{"compound": "FePb2TaO6 (iron lead tantalum oxide)", "space_group": "Pmna", "method": "MACE-MPA-0 (machine-learned potential)", "remark": "not the ground state", "volume per atom [Å³ per atom]": 13.3}
{"compound": "ordered Cd0.5Hg0.5Te", "space_group": "R3m", "system": "[0001] axis strained uniaxially by +3%", "method": "PET-OMat-S (machine-learned potential)", "volume per atom [Å³ per atom]": 37.2}
{"compound": "defect chalcopyrite mercury thiogallate", "space_group": "I-4", "method": "MACE-MPA-0 (machine-learned potential)", "volume per atom [Å³ per atom]": 23.9, "lab value": "volume 22.21 Å³/atom (diffraction)"}
{"compound": "La2SnN2S2", "space_group": "P-6m2", "system": "at 3 GPa", "method": "PBEsol", "volume per atom [Å³ per atom]": 19.4}
{"compound": "EuNi2Ge2", "space_group": "I4/mmm", "method": "PBE", "volume per atom [Å³ per atom]": 17.2}
{"compound": "In2TeSe", "space_group": "R3m", "method": "PBE+D3(BJ)", "volume per atom [Å³ per atom]": 31.9}
{"compound": "LaLuCO", "space_group": "R3m", "method": "MACE-MPA-0 (machine-learned potential)", "volume per atom [Å³ per atom]": 16.4}
{"compound": "TiWCN", "space_group": "R3m", "method": "PET-OMat-S (machine-learned potential)", "volume per atom [Å³ per atom]": 10.2}